Calculated properties

## rock-salt ZnSe
DFT-r2SCAN results
root-mean-square Fermi velocity: 3.98 10⁵ m/s
plasma frequency along a: 2.40 eV
plasma frequency along b: 2.40 eV
plasma frequency along c: 2.40 eV

## ZrCoBe [Cmcm]
DFT-r2SCAN results
shear modulus: 68 GPa
Young's modulus: 179 GPa

## Ca3Si2P4 [P21/c]
DFT-HSE06 results
calculated least direct gap: 1.49 eV

## HfVO4 [C2/m]
DFT-r2SCAN results
formation energy: -3.2 eV/atom

## LiTi2O4 spinel
r²SCAN, with independent particles results
film's extinction coefficient k at 248 nm: 0.68
film's refractive index n at 248 nm: 2.27

## Zr5AlSn2 [I4/mcm], (321) face
DFT-r2SCAN results
work function: 3.8 eV

## Sc2Co3Cu [R-3m]
DFT-r2SCAN results
density: 6.51 g/cm³
energy above competing phases: -5 meV/atom
cohesive energy: 4.63 eV/atom
states at Fermi level: 0.54 per eV per atom

## hcp Ni [P63/mmc]
DFT-r2SCAN results
volume: 11 Å³/atom
experimental value: Ni (Fm-3m): volume = 10.94 Å³/atom (293 K, diffraction)

## ScCrC2 [Pmmn]
DFT-r2SCAN results
volume: 10 Å³/atom

## V2P [Pnma]
r²SCAN, quasi-harmonic to first order results
mean linear thermal expansion at 300 K by r2SCAN: 8.3 10⁻⁶/K
mean linear thermal expansion from 300 to 1000 K by r2SCAN: 9.4 10⁻⁶/K
mean Grüneisen parameter at 300 K by r2SCAN: 1.85
thermal pressure coefficient at 300 K by r2SCAN: 5.33 MPa/K

## Zr2ZnIn3 [I-4m2], spin-orbit: if heavy
linear response in r²SCAN results
electron-phonon coupling λ in r2SCAN, with any correction for spin-orbit coupling: 0.27

## Mg2IrSn [F-43m]
DFT-r2SCAN results
mean ε2 of the transitions between bands from 800 to 2500 nm: 8.9
mean absorption of a small sphere in water from 700 to 1350 nm: 13.0 μm² per μm³
mean absorption of a small sphere in water from 400 to 700 nm: 15.6 μm² per μm³

## MgTaIr2 [I4/mmm]
DFT-r2SCAN results
density: 15.91 g/cm³
energy above competing phases: -27 meV/atom
cohesive energy: 6.66 eV/atom
states at Fermi level: 0.22 per eV per atom

## La4Ni3Sb8 [I-42m]
r²SCAN+rVV10 results
shear modulus: 34 GPa
Young's modulus: 89 GPa

## K3GdI6 [C2]
r²SCAN+rVV10 results
volume: 46 Å³/atom

## CuAl3P2Se2 [P-4m2]
DFT-r2SCAN results
shear modulus: 39 GPa
Young's modulus: 102 GPa